First-principles data

formula, space group, system, theory, remark, result, lab value
VPtS₂Te₂, #10, -, rev-vdW-DF2, -, electronic density of states near the Fermi level (within about 0.2 eV) 0.471 states/eV per atom; spin polarization around the Fermi energy 43.07 %; maximum local spin moment 1.400 Bohr magnetons, -
intermetallic Ru₃Cu₂, #166, -, HSE12, -, electronic density of states near the Fermi level (within about 0.2 eV) 0.772 states/eV per atom, -
potassium hexabromotellurate, #87, -, hybrid DFT (HSE06), -, ρ 3.543 g/cm^3; average nearest-neighbor distance 2.872 Å; lattice constant a 7.588 Å; c-axis length 11.15 Å; average distance from the Br site to its first coordination shell 2.701 Å, -
perfluoropentacene, #12, -, rVV10, without LO-TO splitting, highest-frequency Γ mode without LO–TO splitting 2230 1/cm, -
krypton, #229, P = 4 GPa, r2SCAN+rVV10, -, calculated minimum direct band gap 8.313 eV, Kr (Fm-3m) at ambient pressure: band gap 11.59 eV
intermetallic MnFe₃Co₃, #42, +2.4% [010] uniaxial strain, DFT (r2SCAN), -, electronic density of states near the Fermi level (within about 0.2 eV) 0.551 states/eV per atom; spin polarization around the Fermi energy -45.46 %; maximum local spin moment 3.385 Bohr magnetons; energy relative to the unstrained structure 5.334 meV/atom; uniaxial stress (tension positive) 5.883 GPa, -
MgHgPb₂As₄ (magnesium mercury lead arsenide), #82, -, hybrid DFT (HSE06), -, calculated energy gap 0.00 eV, -
Ruddlesden-Popper Ba₂ZrO₄, -, -, PBEsol+SOC, doubtful, electron effective mass 0.52 m₀, -
bcc tantalum, -, -, DFT (r2SCAN), -, volume 18.0 Å³/atom, volume 18.06 Å³/atom (diffraction)
potassium niobate, #99, biaxially strained by +2% in the (110) plane, DD-RSH-CAM, -, calculated minimum direct band gap 4.666 eV, -
L12 Pt₃Ag, #221, +0.75% [111] uniaxial strain, hybrid DFT (HSE06), doubtful, electronic density of states near the Fermi level (within about 0.2 eV) 0.551 states/eV per atom, -
chalcopyrite magnesium silicon phosphide, #122, -, PET-MAD-S 1.6 (machine-learned potential), -, volume 21.0 Å³/atom, volume 20.65 Å³/atom (diffraction)
hafnium ditelluride, #186, biaxially strained by -1.6% in the (0001) plane, r2SCAN+rVV10, -, electronic density of states near the Fermi level (within about 0.2 eV) 0.237 states/eV per atom, -
intermetallic AgRh₂CoAl₄, #166, -, GAM, -, volume 13.8 Å³/atom, -
intermetallic TiCo₄Al₃, #139, P = 12 GPa, PBEsol+SOC, -, electronic density of states near the Fermi level (within about 0.2 eV) 0.721 states/eV per atom; maximum local spin moment 0.123 Bohr magnetons; highest atom-resolved orbital moment m_L in absolute value 0.002 Bohr magnetons, -
ordered PbTe₀.₅Se₀.₅, #123, -, r2SCAN+rVV10, -, electronic density of states near the Fermi level (within about 0.2 eV) 0.639 states/eV per atom, -
Ba4Ta2O9, P63/m, "+2.4% uniaxial strain along [1-100], other dimensions held", DFT (PBEsol), -, calculated energy gap 4.04 eV, -
MgAl₂Se₂Te₂, #5, -, hybrid DFT (HSE06), -, ΔH_f -0.92 eV atom⁻¹, -
ordered Hf₀.₂₅Zr₀.₇₅O₂, #21, -, DFT (PBEsol), doubtful, directionally averaged hole effective mass (harmonic mean) 1.152 m₀, -
Al₆MoO₁₂ (aluminum molybdenum oxide), #148, -, hybrid DFT (HSE06), -, "C33 371.1 GPa; C44 153.2 GPa; polycrystalline Poisson's ratio ν (Hill average) 0.281; isotropic aggregate V_P 9.634 km s⁻¹; speed of sound (shear waves, polycrystal) 5.317 km s⁻¹; elastic-constant Debye temperature T_D 849.2 K", -
magnesium tetraboride, #62, biaxially strained by +1.2% in the (001) plane, DFT (PBEsol), doubtful: the gap is so narrow that the bands may be inverted, directionally averaged hole effective mass (harmonic mean) 0.218 m₀, -
Ti₃PtS₆Se₂, #156, at the lattice parameters of Sn₃PtS₆Se₂, r2SCAN+D3(BJ), -, "average nearest-neighbor distance 2.483 Å; ⟨d_NN⟩ (Ti site, 6-fold coordination) 2.502 Å", -
KSbCl₄, #12, -, rev-vdW-DF2, -, directionally averaged hole effective mass (harmonic mean) 1.421 m₀; G_H 8.40 GPa; Young's modulus (Voigt–Reuss–Hill average) 21.44 GPa; polycrystalline Poisson's ratio ν (Hill average) 0.277, -
Pb₇SSe₅Te, #160, "+3% uniaxial deformation along [0001], cell otherwise fixed", hybrid DFT (HSE06), -, calculated minimum direct band gap 0.938 eV, -